| Compound | Space group | System | measured | Method | Remark | Result |
|---|---|---|---|---|---|---|
| Mo4Se5Te3 | Pm | -0.5% biaxial strain in the (001) plane | - | r²SCAN+D3(BJ)-ATM | - | cell volume per atom 23 A^3/atom |
| Cu3Au-type AuAg<sub>3</sub> | - | - | - | PBEsol | - | cell volume per atom 17 A^3/atom |
| B2 IrAl | Pm-3m | - | - | revTPSS | doubtful | average DOS within approximately ±0.2 eV of the Fermi level 0.250 states/eV per atom |
| PtZrTiS<sub>6</sub> | - | 2D slab, +1.5% biaxial strain in its plane | - | PBE+SOC | - | m<sub>e</sub>* 1.00 m₀ |
| orthorhombic ordered Ge<sub>0.5</sub>Si<sub>0.5</sub>O<sub>2</sub> | P2<sub>1</sub>2<sub>1</sub>2, No. 18 | +1.2% biaxial strain in the (100) plane | - | PET-OMAD-S (machine-learned potential) | - | energy difference ΔE with respect to the unstrained lattice 3.978 meV atom⁻¹; mean in-plane stress (negative in compression) 6.192 GPa |
| monoclinic W<sub>4</sub>S<sub>3</sub>Se<sub>2</sub>Te<sub>3</sub> | Pm, No. 6 | - | - | LDA | - | computed band gap E<sub>g</sub> 0.0 eV |
| Sm2YCdZn4 | R-3m | - | - | LDA | - | computed band gap E<sub>g</sub> 0.0 eV |
| monoclinic HfSnP<sub>2</sub>I<sub>2</sub> | Pm, No. 6 | - | - | MACE-MPA-0 (machine-learned potential) | doubtful: it includes the strain energy of another functional's geometry | formation enthalpy -0.4 eV atom⁻¹ |
| hexagonal silver(I) oxide | - | +1% uniaxial strain along [11-20] | unstrained Ag2O (Pn-3m): volume = 17.50 Å³/atom (diffraction) | r2SCAN | - | cell volume per atom 14 A^3/atom |
| trigonal ScBN<sub>2</sub> | P3m1, No. 156 | - | - | PBE0 | - | computed band gap E<sub>g</sub> 4.0 eV |
| TaWS<sub>2</sub>Se<sub>2</sub> | - | 2D slab, +0.8% uniaxial strain in its plane, at right angles to a shortest lattice vector | - | r2SCAN | - | computed band gap E<sub>g</sub> 0.0 eV |
| monoclinic TaPtSe<sub>2</sub>Te<sub>2</sub> | Pm, No. 6 | - | - | PBE+D3(BJ) | - | computed band gap E<sub>g</sub> 0.0 eV |
| VSeTe | - | 2D slab, on the lattice of MoSeTe | - | PBE | - | total magnetic moment per atom 0.3 μB/atom |
| 19H-silicon carbide | - | +3% biaxial strain in the (0001) plane | unstrained SiC (4H polytype, P63mc): band gap = 3.26 eV | r2SCAN | - | computed band gap E<sub>g</sub> 2.2 eV |
| orthorhombic Cd<sub>3</sub>F<sub>2</sub>Br<sub>2</sub>Cl<sub>2</sub> | Fmmm, No. 69 | - | - | PBEsol | without LO-TO splitting | highest optical phonon frequency at Γ 481 cm-1 |
| IrCo2Ni | Pmmm | +1.2% shear strain between [010] and [001] | - | PBE | not the ground state | computed band gap E<sub>g</sub> 0.0 eV |
| trigonal Ti<sub>3</sub>Cr<sub>3</sub>C<sub>2</sub>N<sub>4</sub> | P3m1, No. 156 | - | - | TPSS | doubtful | total magnetic moment per atom 0.6 μB/atom |
| orthorhombic Pd<sub>3</sub>Nb<sub>2</sub>Se<sub>8</sub> | Pbam, No. 55 | -1% biaxial strain in the (001) plane | - | r2SCAN | - | cell length a 10.90 Å; b-axis length 15.23 Å; c 3.601 Å; density 6.315 g/cm3; average distance from each atom to its closest neighbor 2.478 Å; minimum distance from Se to its nearest neighbors 2.437 Å |
| hexagonal W<sub>3</sub>VS<sub>8</sub> | P-6m2, No. 187 | -2.25% biaxial strain in the (0001) plane, other dimensions held | - | LDA | - | computed band gap E<sub>g</sub> 0.0 eV |
| Ti3SnS8 | - | sheet, on the lattice of Zr3SnS8 | - | r2SCAN | - | EA 6.7 eV |
| tetragonal Y<sub>2</sub>Sc<sub>5</sub>GaN<sub>8</sub> | P4/mmm, No. 123 | - | - | HSE06 | - | computed E<sub>g</sub>^dir 1.133 eV |
| 3R-MoTe2 | R3m | - | MoTe2 (2H, P63/mmc): band gap = 1.0 eV | LDA | - | computed band gap E<sub>g</sub> 0.7 eV |
| MoReSe<sub>3</sub>S | - | 2D slab, -1.2% uniaxial strain along a shortest lattice vector | - | PET-MAD-S 1.6 (machine-learned potential) | - | energy difference ΔE with respect to the unstrained lattice 0.147 meV atom⁻¹; uniaxial stress as force per unit width (positive for tension) -0.301 N/m |
| trigonal Ga<sub>2</sub>AlSbAs<sub>2</sub> | P3m1, No. 156 | - | - | vdW-DF-C09 | - | computed band gap E<sub>g</sub> 0.0 eV |